formula & symmetry & case & functional & remark & result & experiment \\
\hline
SbTe4 & P4/mcc, #124 & biaxial ε_∥ = -2.25%, (001) plane & PBE & - & half-trace of the in-plane stress tensor (compression negative) -2.138 GPa & - \\
wurtzite copper(I) hydride & - & - & vdW-DF & - & cell volume per atom 8.5 Å^3/atom & volume 8.36 Å³/atom (diffraction) \\
Hf3NbS8 & P2/m, #10 & - & r²SCAN+D3(BJ) & - & shortest Hf–X distance (X in the first shell) 2.519 Å; longest center-to-vertex distance in the Hf coordination polyhedron 2.537 Å & - \\
Ga2NP & P-6m2, #187 & at the lattice parameters of Al2NP & PBE & doubtful & average DOS within approximately ±0.2 eV of the Fermi level 0.066 states/eV per atom & - \\
W4GaS8 & F-43m & - & PBE & - & cell volume per atom 18.2 Å^3/atom & - \\
alpha-silver difluoride & - & biaxial ε_∥ = +1%, (001) plane & r²SCAN+rVV10 & - & calculated energy band gap 0.00 eV & unstrained AgF2 (alpha-AgF2, Pbca): band gap 2.2 eV (ceramic, spectroscopic ellipsometry) \\
CdCuO4Zn2 & Amm2, #38 & - & PBE & - & cell volume per atom 14.0 Å^3/atom & - \\
In3N6Sc2Y & Cm, #8 & - & PET-OMat-S (machine-learned potential) & - & cell volume per atom 12.8 Å^3/atom & - \\
AsFPt & - & freestanding sheet, uniaxially strained in-plane by +1.5%, normal to a shortest lattice vector & PET-OMat-S (machine-learned potential) & - & E(ε) − E(0) 0.819 meV atom⁻¹; 2D uniaxial stress σ (positive in tension) 0.521 N/m & - \\
rock-salt lithium hydride & - & biaxial ε_∥ = -3.6%, (111) plane & GW (G0W0@PBE) & - & calculated direct band gap 4.756 eV & - \\
O5RuW & Amm2, #38 & biaxial ε_∥ = +1.5%, (100) plane & PBEsol & - & cell volume per atom 13.1 Å^3/atom & - \\
Ga3NP2 & Cmc2_1, #36 & uniaxial strain ε = +0.8% along [001] & vdW-DF-cx & - & direction-averaged hole mass m_h (harmonic mean) 0.294 m0; E(ε) − E(0) 0.708 meV atom⁻¹; uniaxial stress (tension positive) 1.603 GPa & - \\
Ba2O6PbZr & P4/mmm, #123 & - & WC & - & C33 278.3 GPa; C44 72.72 GPa; Voigt-Reuss-Hill Poisson ratio ν_VRH 0.249; speed of sound (longitudinal, polycrystalline) 5.857 km s⁻¹; polycrystalline transverse sound velocity 3.386 km s⁻¹; elastic Debye temperature θ_D 450.4 K & - \\
In2Se4Sr & Cccm, #66 & - & vdW-DF-cx & - & direction-averaged hole mass m_h (harmonic mean) 0.640 m0 & - \\
AlGaN2 & P3m1, #156 & P3m1-type order, 38% pairs of dissimilar atoms & PET-OMAD-S (machine-learned potential) & - & E_f -1.05 eV atom⁻¹ & - \\
Ti3AlN & Pm-3m & -1.5% uniaxial strain along [110] & MACE-MPA-0+D3(BJ) (machine-learned potential) & - & cell volume per atom 13.5 Å^3/atom & - \\